DFT results

| Formula | Space group | System | Functional | Result | experiment |
|---|---|---|---|---|---|
| Fe8Ge3O16 | Cm | - | r2SCAN+U | atomic volume 11.1 Å3/atom | - |
| HoRhPb | P-62m | - | DFT-PBE | volumetric mass density 11.98 g/cc; energy relative to competing phases -50 meV per atom; density of states at the Fermi energy 0.66 per eV per atom | - |
| Ni3 O4 | No. 65 | double counting: fixed, kelvin: 600 | PBEsol+DMFT at 600 K with a fixed double counting, paramagnetic | DMFT long-time local moment along one axis in the paramagnetic state, maximum over sites 1.8 Bohr magnetons; largest single-axis instantaneous local moment from dynamical mean-field theory 1.84 Bohr magnetons | - |
| manganese trifluoride (MnF3) | No. 15 | - | hybrid DFT (HSE06) | atomic volume 13.7 Å3/atom | volume = 12.55 Å³/atom (diffraction) |